Computed values

RbK3Te2Br8I4 (Pm) by PBEsol → atomic volume 36.5 Å³ per atom
SSbSc4SeTe (P2/m) by LDA → atomic volume 20.6 Å³ per atom
AgAu2Mn (I-4m2) by r2SCAN → atomic volume 16.9 Å³ per atom
Ca2BiSbSe4F2 (Imma) by SevenNet-l3i5+D3(BJ) (machine-learned potential) → atomic volume 22.8 Å³ per atom
Mo3V (Fm-3m) by r2SCAN → atomic volume 15.0 Å³ per atom
Ba3OsP6Rh3Ru2 (F222) by r2SCAN → atomic volume 20.0 Å³ per atom
CSi3Sn (Cm) by PET-OMAD-S (machine-learned potential) → atomic volume 17.5 Å³ per atom
Ag2Al (P21/m) by PET-OMat-S (machine-learned potential) → atomic volume 17.0 Å³ per atom
Te (P3121) by PET-OMAD-S (machine-learned potential) → atomic volume 31.8 Å³ per atom; vs expt.: volume 33.94 Å³/atom (diffraction)
OsRuTa6 (P4/mmm) by PET-OMat-S (machine-learned potential) → atomic volume 17.1 Å³ per atom
NbW8 (I4/mmm) by PET-OMat-S (machine-learned potential) → atomic volume 16.4 Å³ per atom
AuSrZn3 (I4mm) by PET-OMat-S (machine-learned potential) → atomic volume 21.5 Å³ per atom